Simulation summary

SnTi2MnO6 (space group R3, #146)
functional: SevenNet-0 (machine-learned potential)
wavenumber of the lowest-lying optical phonon at the Brillouin zone centre (negative if imaginary): 91.48 cm⁻¹

ScBaBO3F2 (space group P-62c, #190)
functional: SevenNet-0 (machine-learned potential)
wavenumber of the lowest-lying optical phonon at the Brillouin zone centre (negative if imaginary): 59.73 cm⁻¹

paraelectric NbLiO3
functional: PBEsol
wavenumber of the lowest-lying optical phonon at the Brillouin zone centre (negative if imaginary): -199.1 cm⁻¹
average high-frequency dielectric constant: 6.400
long-wavelength index of refraction (isotropic average): 2.530
ne − no: 0.139
experiment: NbLiO3 (R3c): electronic permittivity 4.5 (single crystal, at 1060 nm, square of refractive index at 1.06 um), refractive index 2.2 (average index), size of the birefringence 0.09 (single crystal, at 589 nm)

Sn2CGe (space group P-4m2, #115)
functional: optB88-vdW
wavenumber of the lowest-lying optical phonon at the Brillouin zone centre (negative if imaginary): 40.91 cm⁻¹

CrZrN2 (space group P-6, #174)
functional: SevenNet-l3i5 (machine-learned potential)
wavenumber of the lowest-lying optical phonon at the Brillouin zone centre (negative if imaginary): 93.36 cm⁻¹

marcasite-type FeP2, +1.5% biaxial strain parallel to (001)
functional: PBEsol
wavenumber of the lowest-lying optical phonon at the Brillouin zone centre (negative if imaginary): 204.6 cm⁻¹

Mg2Sb (space group Fm-3m, #225)
functional: r2SCAN
wavenumber of the lowest-lying optical phonon at the Brillouin zone centre (negative if imaginary): 168.4 cm⁻¹

Sn2AlN (space group P6_3/mmc, #194)
functional: PET-OMAD-S (machine-learned potential)
wavenumber of the lowest-lying optical phonon at the Brillouin zone centre (negative if imaginary): 27.01 cm⁻¹

V3Ta5N8 (space group Fmm2, #42)
functional: MACE-MPA-0 (machine-learned potential)
wavenumber of the lowest-lying optical phonon at the Brillouin zone centre (negative if imaginary): 103.6 cm⁻¹

In2NP (space group Pmc2_1, #26)
functional: r2SCAN+rVV10
wavenumber of the lowest-lying optical phonon at the Brillouin zone centre (negative if imaginary): 60.41 cm⁻¹

LiPbN (space group P42/mmc)
functional: r2SCAN
wavenumber of the lowest-lying optical phonon at the Brillouin zone centre (negative if imaginary): -155.1 cm⁻¹

Na3Cl2Br (space group Immm, #71)
functional: PBE
wavenumber of the lowest-lying optical phonon at the Brillouin zone centre (negative if imaginary): 79.00 cm⁻¹
average high-frequency dielectric constant: 2.603

wurtzite AlN (space group P6_3mc, #186)
functional: PBEsol
wavenumber of the lowest-lying optical phonon at the Brillouin zone centre (negative if imaginary): 235.6 cm⁻¹
average high-frequency dielectric constant: 4.563
experiment: electronic permittivity 4.6

SnHfGe2O8 (space group Cmm2, #35), +1.5% biaxial strain parallel to (001)
functional: PBEsol
wavenumber of the lowest-lying optical phonon at the Brillouin zone centre (negative if imaginary): 101.5 cm⁻¹
average high-frequency dielectric constant: 4.660
long-wavelength index of refraction (isotropic average): 2.159

TiSnBa2O6 (space group P4/mmm, #123), +1.5% biaxial strain parallel to (001)
functional: PBE
wavenumber of the lowest-lying optical phonon at the Brillouin zone centre (negative if imaginary): -297.2 cm⁻¹

ordered Mg0.5Zn0.5O (space group Pmn2_1, #31), under uniaxial strain of -3% in the [010] direction
functional: rigid-ion Morse (force field)
wavenumber of the lowest-lying optical phonon at the Brillouin zone centre (negative if imaginary): 115.9 cm⁻¹

MgHgI4 (space group P-4m2), -0.75% biaxial strain in the (001) plane
functional: PBE+D3(BJ)
wavenumber of the lowest-lying optical phonon at the Brillouin zone centre (negative if imaginary): 14.94 cm⁻¹

Mn2HgPb (space group P4/mmm)
functional: PBE
remark: not the ground state
wavenumber of the lowest-lying optical phonon at the Brillouin zone centre (negative if imaginary): 46.01 cm⁻¹

zircon-type HfSiO4, under uniaxial strain of +2.4% in the [100] direction
functional: PBE
wavenumber of the lowest-lying optical phonon at the Brillouin zone centre (negative if imaginary): 146.8 cm⁻¹

CaRbF3 (space group Pm-3m, #221)
functional: LDA+U
wavenumber of the lowest-lying optical phonon at the Brillouin zone centre (negative if imaginary): 54.48 cm⁻¹
average high-frequency dielectric constant: 2.245
long-wavelength index of refraction (isotropic average): 1.498
ne − no: 0.000

CrBr2 (space group C2/m, #12)
functional: rVV10
remark: not the ground state
wavenumber of the lowest-lying optical phonon at the Brillouin zone centre (negative if imaginary): 65.61 cm⁻¹

ordered Al0.25Ga0.75N (space group P3m1, #156), under uniaxial strain of -1.5% in the [11-20] direction
functional: PET-OMAD-S (machine-learned potential)
wavenumber of the lowest-lying optical phonon at the Brillouin zone centre (negative if imaginary): 100.1 cm⁻¹

rhombohedral perovskite AlLaO3, +3% biaxial strain parallel to (11-20)
functional: PBEsol
wavenumber of the lowest-lying optical phonon at the Brillouin zone centre (negative if imaginary): -67.42 cm⁻¹
average high-frequency dielectric constant: 4.753
long-wavelength index of refraction (isotropic average): 2.180
experiment: unstrained AlLaO3 (R-3c): refractive index 2 (single crystal, at 611 nm); unstrained AlLaO3 (perovskite, R-3c): electronic permittivity 4.51 (single crystal, FTIR reflectivity with factorized TO-LO fit)

OsK2H5Br (space group I4mm, #107)
functional: SevenNet-l3i5 (machine-learned potential)
remark: not the ground state; doubtful: it relaxed to a cell whose proportions differ from the given one's by over 8%
wavenumber of the lowest-lying optical phonon at the Brillouin zone centre (negative if imaginary): -272.2 cm⁻¹

Zn3CdSe3Te (space group Pmm2, #25)
functional: PET-OMAD-S+D3(BJ) (machine-learned potential)
wavenumber of the lowest-lying optical phonon at the Brillouin zone centre (negative if imaginary): 42.61 cm⁻¹

TlCsBr2 (space group P-3m1, #164)
functional: PBE
wavenumber of the lowest-lying optical phonon at the Brillouin zone centre (negative if imaginary): 22.86 cm⁻¹
average high-frequency dielectric constant: 3.283
long-wavelength index of refraction (isotropic average): 1.812
ne − no: -0.005

ScYN2 (space group P4/mmm, #123)
functional: PBE
wavenumber of the lowest-lying optical phonon at the Brillouin zone centre (negative if imaginary): -140.7 cm⁻¹

AuHf2 (space group I4/mmm, #139)
functional: PET-MAD-S 1.6 (machine-learned potential)
wavenumber of the lowest-lying optical phonon at the Brillouin zone centre (negative if imaginary): 84.40 cm⁻¹

AlCuRu (space group F-43m, #216), +3% biaxial strain parallel to (111)
functional: vdW-DF2
wavenumber of the lowest-lying optical phonon at the Brillouin zone centre (negative if imaginary): 172.3 cm⁻¹

K3Cl2Br (space group I4/mmm, #139), under uniaxial strain of +3% in the [110] direction
functional: PBE
wavenumber of the lowest-lying optical phonon at the Brillouin zone centre (negative if imaginary): 40.22 cm⁻¹

KLaHf2O6 (space group Amm2)
functional: SevenNet-l3i5 (machine-learned potential)
wavenumber of the lowest-lying optical phonon at the Brillouin zone centre (negative if imaginary): -27.97 cm⁻¹

Cu2Ni (space group I4/mmm, #139)
functional: PBE
wavenumber of the lowest-lying optical phonon at the Brillouin zone centre (negative if imaginary): 154.6 cm⁻¹